Simulation summary

Crystal & Symmetry & System & Theory & Remark & Result & measured \\
\hline
LaMnSb$_3$ & Pbcm & - & r²SCAN+rVV10 & - & shear modulus 38 GPa; Young's modulus 96 GPa & - \\
La$_3$LuSe$_6$ & Pnnm & (210) face & r2SCAN & may be polar & surface energy 0.8 J/m2 & - \\
In$_2$NbS$_6$Ta$_2$ & R32 & - & r²SCAN+rVV10 & - & formation energy -1.1 eV/atom & - \\
YMn6Sn6 & P6/mmm & - & r2SCAN & - & formation energy -0.2 eV/atom & - \\
Al4Sb3As & P-43m & Co on Al's site & r²SCAN+rVV10, against HSE06's band edges & - & defect's acceptor level, above the valence-band top 0.30 eV; defect's deepest level, from the nearer band edge 0.30 eV & - \\
Ca$_8$O$_{24}$SiTi$_7$ & I4/m & - & HSE06 & - & calculated band gap 3.8 eV & - \\
Al$_4$HfV$_2$ & I4/mmm & - & r2SCAN & - & mean energy of a set of vacancies 2.39 eV & - \\
In$_3$S$_6$Sb & P2$_1$/m & - & r²SCAN+rVV10 & - & density 4.76 g/cm³; energy above competing phases 32 meV/atom; cohesive energy 3.55 eV/atom & - \\
NNi$_2$Zr$_4$ & Fd-3m & (111) face, treated as non-magnetic & PBEsol & - & surface energy 2.1 J/m2 & - \\
full-Heusler BiPd$_2$Y & - & - & r2SCAN & - & volume 20 Å³/atom & - \\
Hf$_5$MnZn$_4$ & P4/mmm & - & r2SCAN & - & shear modulus 64 GPa; Young's modulus 165 GPa & - \\
TeZr$_7$ & Fm-3m & - & r2SCAN & - & formation energy -0.2 eV/atom & - \\
L12 Pt$_3$Zn & - & - & r2SCAN & - & shear modulus 72 GPa; Young's modulus 196 GPa & - \\
Ge$_4$NP$_{15}$Si$_4$Zn$_8$ & P1 & - & r²SCANh & - & calculated band gap 1.8 eV & - \\
ilmenite sodium bismuthate & - & - & HSE06 & - & volume 14 Å³/atom & volume = 14.30 Å³/atom (diffraction) \\
Y4CuTe3 & Cmcm & (010) surface & r2SCAN & - & work function 3.3 eV & - \\